Calculations on cesium bismuth fluoride (Cs2BiF6) in P-3m1 with PBEsol yield a volume per atom of 20.3 Å^3/atom.
With PBEsol+DMFT, we obtain for hafnium vanadium tungsten silicide (HfVWSi6) in Fmm2 a largest persistent d-electron local moment in the paramagnet of 0.067 μ_B, a largest instantaneous d-shell magnetic moment of 1.843 μ_B and an effective mass enhancement of 1.062.
With DD-r²SCANH, we obtain for Mg2CdZnSe4 in Cm (+1.6% biaxial strain in the (001) plane, other dimensions held) a calculated VBM–CBM gap of 3.13 eV.
Calculations on SrMgAu2Ga2 intermetallic in P-3m1 with vdW-DF-cx yield a DOS within ~0.2 eV of E_F of 0.373 states/eV per atom.
With r2SCAN, we obtain for NbMo2 intermetallic in P4/nmm a volume per atom of 16.4 Å^3/atom.
Calculations on ZnCd2S2Se in Imm2 with PBEsol (remark: without LO-TO splitting) yield a highest Γ-point phonon frequency of 294 cm⁻¹.
With HSE06, we obtain for niobium molybdenum nitride (NbMoN) in P31m a DOS within ~0.2 eV of E_F of 0.427 states/eV per atom.
Calculations on CdBe3S2Se2 in R3m with r2SCAN yield a directionally averaged hole effective mass (harmonic mean) of 0.527 m_0.
With PBEsol, we obtain for iron ruthenium rhodium germanide (FeRuRhGe) in F-43m a DOS within ~0.2 eV of E_F of 0.817 states/eV per atom, a ⟨v_F⟩ of 2.006 10⁵ m/s, a near-E_F spin polarization of -72.17 %, a Voigt–Reuss–Hill shear modulus of 91.28 GPa, a Hill-averaged Young's modulus of 242.8 GPa and a stiffness matrix element C11 of 333.2 GPa.
Calculations on Si4GeC3 in Cm with r²SCAN+SOC (remark: doubtful: it includes the strain energy of another functional's geometry) yield a ΔH_mix relative to SiGe (C2/m) and SiC (C2/m) of 105.5 meV/atom.
With PBEsol, we obtain for BaB2GeO6 in R-3 (+1.5% [0001] uniaxial strain, lateral dimensions fixed) (remark: without LO-TO splitting) a highest Γ-point phonon frequency of 1214 cm⁻¹.
With r²SCAN+rVV10, we obtain for tantalum ruthenium phosphide (TaRuP) in F-43m a calculated minimum direct band gap of 1.886 eV.
With PET-OMat-S (machine-learned potential), we obtain for ordered Sn0.5Ge2.5C in Cmm2 (at 6 GPa) (remark: doubtful: it relaxed to a cell whose proportions differ from the given one's by over 8%) a volume per atom of 17.5 Å^3/atom.
With rVV10, we obtain for ordered GeBiTe0.5Se2.5 in Cm a volume per atom of 29.9 Å^3/atom.
Calculations on Al2GaP2As in I-4m2 with RPA@r²SCAN yield an E_form of -0.66 eV/atom.
Calculations on AgIr7 in P4/mmm (-1.5% biaxial strain in the (110) plane) with GFN1-xTB (tight binding) yield a volume per atom of 15.3 Å^3/atom.
Calculations on PtCu2 intermetallic in P-62m with r2SCAN yield an E_form of -0.07 eV/atom.
With HSE06, we obtain for BaCuF4 in P4/mbm a lowest optical phonon frequency at Γ (imaginary shown as negative) of 37.11 cm⁻¹.
Calculations on lutetium copper sulfide (LuCuS2) in P-42_1m with optB88-vdW (remark: doubtful: the cell isn't fully relaxed) yield a calculated VBM–CBM gap of 1.27 eV.
Calculations on ordered ZrSi0.75Ge1.25 in Cm with PBEsol yield a bulk modulus of 125 GPa.
With LDA, we obtain for Pt5GeSi3 in Amm2 (remark: doubtful: it includes the strain energy of another functional's geometry) an E_form of -0.32 eV/atom.
With r2SCAN, we obtain for chalcopyrite InCuTe2 a lowest optical phonon frequency at Γ (imaginary shown as negative) of 51.27 cm⁻¹, an average κ_L at 300 K of 7.796 W/mK, a κ_lat ⊥ c at 300 K of 7.788 W/mK, a lattice thermal conductivity κ_L along c at 300 K of 7.813 W/mK and a directionally averaged lattice thermal conductivity at 300 K without isotope scattering of 7.893 W/mK. Measurements on it find a thermal conductivity of 5.9 W/(m K) (300 K, less the electrons' part, lattice part) and a thermal conductivity of 4.9 W/(m K) (chalcopyrite, 300 K).
With rVV10, we obtain for ordered Ga0.625Al0.375Te0.125Se0.875 in P3m1 (under biaxial strain of -2.25% in the (0001) plane) an E(ε) − E(0) of 8.874 meV/atom and an average in-plane normal stress (+ tensile, − compressive) of -2.489 GPa.
With PBEsol, we obtain for Sc2S in P63/mmc a volume per atom of 20.1 Å^3/atom.